atomic H on IrSi(011), Si termination, axis convention b < a < c, precovered by 5.1 F per nm², slab area 1.57 × 10⁻¹⁴ cm² per cell
functional: rev-vdW-DF2
closest H(ads)–Ir(surf) contact: 1.60 angstrom

a 6-atom Bi cluster on hydroxylated monoclinic HfO2(-111), with 2.3 terminal OH and 2.3 bridging OH per nm², lowest form found, unreacted with the surface
functional: rev-vdW-DF2
remark: the same calculation in r2SCAN+rVV10 missed its lab check
E_b = [n E_adatom/slab − E_cluster/slab − (n − 1) E_slab]/n: 1.57 eV
E_detach (one atom to an isolated adatom): 1.92 eV
energy released per atom on forming the adsorbed cluster from free gas-phase atoms (positive if exothermic): 2.38 eV
energy cost of dividing into two surface-bound clusters with 4 and 2 atoms: 0.74 eV
energy cost of dividing into two surface-bound clusters with 3 and 3 atoms: 1.73 eV

the gas-phase protolysis SiH2Cl2 + H2 → SiH3Cl + HCl
functional: ωB97M-V//ωB97X-D3(BJ)
remark: this method missed its lab check on activation energies
enthalpy of activation at 298 K (singlet pathway, from separated reactants): 218.5 kJ mol⁻¹

β-Ga2O3 in C2/m, Be on Ga's site next to Cl on O's site, in its lowest form at each charge
functional: DFT-HSE06
remark: not checked against measurements
E(+/0) - E_VBM: 0.58 eV
pressure dependence of the (+1/0) level above E_V, d(E_T − E_V)/dP: -15 meV/GPa
pressure coefficient of the (+1/0) transition level relative to the conduction band, as depth below the CBM: 61 meV/GPa

(101) surface of α-cristobalite SiO2 with 4.9 Q³ silanols per nm², reaction O-SiH3* + HCOOH → O-SiH2(O2CH)* + H2 (co-reactant's ligand exchange; following O-H* + SiH3(NiPr2) → O-SiH3* + HNiPr2; the grafted Si is bonded to one O of the surface), simulation box cross-sectional area: 1.63 nm2
functional: HSE06-D3(BJ)//r2SCAN+rVV10
calculated thin-slab band gap including surface states before the reaction: 7.51 eV
highest occupied level of the slab relative to the vacuum level before the reaction: -8.85 eV
lowest unoccupied orbital energy of the unreacted slab on the vacuum scale: -1.34 eV
calculated energy gap of the thin slab including surface states at the reaction's saddle point: 5.96 eV
calculated energy gap of the reacted thin slab including surface states once any gaseous product has left: 7.10 eV
post-reaction HOMO level of the slab relative to E_vac (any gaseous by-product removed): -8.38 eV

hafnium(IV) silicate in I4_1/amd, N substitutional on O, net magnetization 1 μB (q = +2), 0 μB (q = +1), metastable geometry for q = +1
functional: DFT-HSE06
remark: one charge is never the lowest (negative U); the same atoms are lower as another defect
E(2+/+) - E_VBM: 1.44 eV
E_CBM - E(2+/+): 5.80 eV

SrF2(111), reaction Sr(dmae)* + F* → Sr vacancy + SrF(dmae)(g) (dmae = 2-dimethylaminoethoxide) at a top Sr atom (originally bonded to 7 F), periodic surface cell, 1.29 nm² in area
functional: RPBE//r2SCAN+rVV10
remark: not checked against measurements
etch product desorption energy: 4.53 eV

N2H4* → 2 NH2* on Cl-precovered Ru(0001) (5.9 Cl/nm²), slab area 1.02 × 10⁻¹⁴ cm² per cell
functional: RPBE//rev-vdW-DF2
remark: any barrier to entering the layer is left out
E_a,app (from the gas-phase reactant): -0.35 eV

Lu7Pd2Te2 in Imm2, axes a < c < b
functional: DFT-r2SCAN
unit-cell edge length a: 3.887 angstrom
unit-cell edge length b: 15.201 angstrom
unit-cell parameter c: 9.473 angstrom
experimental value: a = 3.884, b = 15.19, c = 9.448 Å (diffraction, on the paper's own axes)

tungsten monocarbide in P-6m2, migration of the S interstitial, ground state S_C with the C atom pushed out, fast direction lying in (001), p(S2) = 1 bar, infinite dilution, compound formation suppressed
functional: RPBE + harmonic transition-state theory on rescaled r2SCAN geometries and vibrations
remark: not checked against measurements; the small cell strains the saddle, raising its energy; a lower path may have been missed
log₁₀ of the permeability Φ (atoms m⁻¹ s⁻¹) at 100 °C: -111.1
log₁₀ of the permeability Φ (atoms m⁻¹ s⁻¹) at 400 °C: -53.9
log₁₀ of the permeability Φ (atoms m⁻¹ s⁻¹) at 800 °C: -27.3

Ru atom dissolved interstitially in amorphous Sc2O3, Fermi level in the centre of the gap
functional: HSE06 on r2SCAN geometries
remark: not checked against measurements; a learned potential made the glass
thermodynamically stable charge state: 2 e

molybdenum mononitride in Pnma, V_N–F complex, F coordinated by 6 Mo and 2 N
functional: DFT-r2SCAN
remark: not checked against measurements
vacancy trapping energy of interstitial fluorine neglecting zero-point energy (positive when trapping is favorable): 3.68 eV
E_b of interstitial F to the vacancy (with ZPE, E_b > 0 for attraction): 3.72 eV

cubic gallium monophosphide, Bi substitutional on Ga
functional: DFT-HSE06
zero-phonon line (ZPL) for electron capture at q = +1: 1.23 eV
Franck-Condon shift d_FC for capture of an electron by a center of charge +1: 0.23 eV
average phonon energy ⟨ħω⟩ for electron trapping at a defect of charge +1: 35 meV
classical electron capture barrier for charge state +1: 1.06 eV
luminescence band maximum for radiative capture of an electron by the defect with charge +1: 0.99 eV
full width at half maximum of the emission band at 300 K for electron capture at charge +1: 0.28 eV

NiCp(NO) adsorbed on Ni-terminated δ-Ni2Si(100) (axes b < a < c) precovered with 15.3 Si per nm², slab area 1.05 × 10⁻¹⁴ cm² per cell
functional: r2SCAN+rVV10//rev-vdW-DF2
remark: the same calculation in rev-vdW-DF2 missed its lab check on clean surfaces; an adsorbate's ring lies on the surface, and has nearly left its metal; it binds differently on the clean surface
shift in adsorption energy vs. the clean surface (positive if weaker): 0.44 eV

Mg/Ti co-substituted wurtzite AlN with cation-site fractions of 16.7% Mg and 16.7% Ti, (0001) film with ε_xx = ε_yy = +3% in the film plane, one Al32Mg8Ti8N48 SQS supercell, all dipoles reversed together via the layered hexagonal structure
functional: DFT-PBEsol
remark: not checked against measurements
energy barrier for polarization reversal: 44.9 meV per formula unit
E_reversed − E_initial (dopants fixed in place): -2.4 meV per formula unit
switched charge density along c divided by two (P_s): 102.4 μC/cm2

Hf(N(CH3)2)2Cp(ads) on hafnium/nitrogen-terminated HfN(100)
functional: rev-vdW-DF2
closest Hf(ads)–N(surf) contact: 2.26 angstrom
d_min(Hf_ads-Hf_surf): 3.18 angstrom
closest N(ads)–Hf(surf) contact: 2.27 angstrom
intramolecular Hf–N bond length of the adsorbed species: 2.31 angstrom
intramolecular C–N bond length of the adsorbed species: 1.47 angstrom
d_max(Hf-C) within the adsorbate: 2.52 angstrom

zinc-blende gallium monoarsenide in F-43m, Si–O defect pair (Si(Ga)–O(As)), charge -1, spin 1/2, about Cs symmetry, nucleus: Si with 1 O at 1.60 Å and 3 As at 2.37 to 2.50 Å, part of the defect, 3.8 Å from the atom with the most spin
functional: DFT-HSE06
remark: this charge is never the stable one; rough, as it's sensitive to the k-mesh; the isotropic part lacks core polarization
smallest-magnitude principal value of the ²⁹Si hyperfine tensor: 0.34 MHz
intermediate-magnitude principal value of the ²⁹Si hyperfine tensor: 0.40 MHz
²⁹Si principal hyperfine coupling constant of largest magnitude: 0.75 MHz

reaction Ni(iPr-amd)2* → Ni(iPr-amd)* + iPr-amd* on Al/Ni-terminated NiAl(110) precovered with 2.4 CH3 per nm², 1.64 nm² cell, iPr-amd: N,N'-diisopropylacetamidinate
functional: harmonic transition-state theory on rev-vdW-DF2
remark: this method missed its lab check on clean surfaces' barriers; only an estimate, as no saddle converged; may be too fast, as any rise to the separated fragments isn't counted
base-10 logarithm of the forward reaction rate constant in s⁻¹ at 200 °C: 6.9
base-10 logarithm of the forward reaction rate constant in s⁻¹ at 300 °C: 8.0
base-10 logarithm of the forward reaction rate constant in s⁻¹ at 400 °C: 8.7

gas-phase dissociative ionization e⁻ + InH2(NMe2) → InH2 + NMe2⁺ (rearranged) + 2 e⁻
functional: PBE0-D3(BJ)//ωB97X-D3(BJ)
remark: not checked against measurements
E_th (thermochemical, 0 K): 8.45 eV

ordered Sc0.125Al0.875N in Cm, Sr substitutional on Al, atomically ordered alloy, substitution at the 2a Wyckoff site, 4 neighbouring N atoms, average site–N distance 1.91 Å
functional: DFT-HSE06
remark: not checked against measurements
zero-phonon line (ZPL) for electron capture at q = 0: 4.06 eV
Franck-Condon shift d_FC for capture of an electron by a center of charge 0: 0.73 eV
average phonon energy ⟨ħω⟩ for electron trapping at a defect of charge 0: 73 meV
HR factor S, lower limit (e⁻ capture, charge state 0): 10.1
classical electron capture barrier for charge state 0: 3.76 eV
luminescence band maximum for radiative capture of an electron by the defect with charge 0: 3.32 eV

fluorinated anatase TiO2(001) with 4.7 terminal F per nm², after adsorption of 0.8 HF per nm², periodic surface cell, 1.28 nm² in area
functional: r2SCAN+rVV10
remark: a rebuilt layer, which a real surface needn't reach
no. of broken back bonds (whole cell): 1

Mo impurity at the Σ7 (321)[-111] symmetric tilt grain boundary of face-centered cubic Ir, most compressed Ir substitutional site, solute coverage 1/0.83 nm⁻²
functional: DFT-r2SCAN
remark: this method missed its lab check
E_seg vs. substitutional solute in bulk Ir (E_seg < 0: segregation favored): -0.01 eV

clean Ta(110), C atom (in CH3Al; bonded to 3 H and Al) of the adsorbed product of the step AlMe2* → AlMe* + Me* (earlier: AlMe3 monomer dissociates at its bond to Me), adsorbed at a surface density of 0.81 × 10¹⁴ per cm²
functional: r2SCAN ΔSCF on r2SCAN+rVV10 geometries
remark: its lab check passed, but had no case like this; the product may have lower forms; a charge-transfer final state, so the main line may lie higher
binding energy of the C 1s photoemission line (zero at the Fermi level, calibrated using one measured line): 283.42 eV

CuCl2(001), reaction Cu* + 2 Cl* + 2 Hacnac(g) → Cu vacancy + Cu(acnac)2(g) + 2 HCl(g) (acnac = 4-iminopent-2-en-2-olate) at a top Cu atom (originally bonded to 4 Cl), periodic surface cell, 1.67 nm² in area
functional: rev-vdW-DF2//r2SCAN+rVV10
remark: r2SCAN+rVV10 missed its lab check on which materials etch; a lower magnetic state may exist; its electronic state is in doubt
overall reaction energy per atom removed: 2.57 eV

aqueous H2O2/HF oxidation of the Si-H bond, with Si(SiH3)(OH)2-H as a cluster model of silicon, 3 extra explicit H2O, preassociated etchant at 1 mol/L, multistep oxidation
functional: ωB97M-V/C-PCM//B3LYP-D4
remark: this method missed its lab check; probably too high, as this functional overestimates saddles with a long O-O bond
ΔG‡_TS2 vs. infinitely separated reactants, H-O formation, Si-H and O-O scission, 2 H transfers, 25 °C: 112.7 kJ mol⁻¹

W atom dissolved interstitially in amorphous Zr2Al2O7, charge q = +3, E_F − E_VBM = E_g/2, mean of the per-cell minimum-energy sites
functional: r2SCAN+rVV10 on r2SCAN geometries
remark: not checked against measurements; a learned potential made the glass
heat of solution relative to bulk W: 1.93 eV
solution energy relative to a free W atom: -6.42 eV

rhodium aluminide in Pm-3m, S at an interstitial site, most stable position, S coordination: 2 Al + 4 Rh
functional: DFT-r2SCAN
nearest S–Al separation: 2.09 angstrom
nearest S–Rh separation: 2.18 angstrom
S offset from the nearest ideal Al position: 1.57 angstrom

a-InGaZnO (In:Ga:Zn = 1:3:6), Zn atom (bonded to 5 O; 3.50 Å from the defect) at interstitial H (charge -1; as a hydroxyl; nearest metals Zn at 2.3 Å, Zn at 2.3 Å, Zn at 2.6 Å, Zn at 2.7 Å and In at 2.8 Å)
functional: HSE06 on r2SCAN geometries
remark: such values missed their lab check; a learned potential made the glass; metals trap two of the electrons, and in HSE06 such forms are almost never as stable as charge +1; the sign means little, as η is near 1
⁶⁷Zn quadrupole coupling constant (C_Q): -5.4 MHz

monoclinic zirconium(IV) oxide, Cl substitutional on O, charge +1, at a 3-fold site of O, C1 symmetry, atom: the defect's Cl, with 3 Zr and 9 O as neighbours
functional: RPBE at r2SCAN's lattice
highest local vibrational mode (LVM) frequency with only this atom allowed to move: 426 cm^-1

3C-SiC(001)-2×1 with H on all other surface sites, reaction H2O(g) → OH* + H* (dissociative adsorption) at the two atoms of one dimer (bare Si and bare Si), slab model with a 1.52 nm² lateral cell
functional: r2SCAN+rVV10
remark: this method missed its lab check on barriers
E_a (relative to the adsorbed state): 0.34 eV
saddle-point energy relative to the separated reactants: -0.95 eV
reverse activation energy: 3.05 eV

aluminium arsenide in F-43m, O_As at the Al core of the 30° Shockley partial dislocation, Burgers vector 1/6⟨112⟩, line along ⟨110⟩, glide plane (111), core structure: glide set, with its core atoms paired along the line, one defect per 16.1 Å of line
functional: HSE06 on r2SCAN geometries
remark: not checked against measurements
stable q (core site, E_F − E_V = E_g/2): 1 e
thermodynamically stable defect charge state in bulk, midgap Fermi level: 1 e
bulk defect level (+1/0) above E_v: 1.41 eV
bulk defect level (0/-1) above E_v: 1.45 eV

Mo(NH2)(PF3)4* dissociation to Mo(PF3)4* + NH2* on β-Mo2N(001) (Mo/N termination)
functional: RPBE//rev-vdW-DF2
remark: only an estimate, as no saddle converged
E_a from the adsorbed reactant: 1.25 eV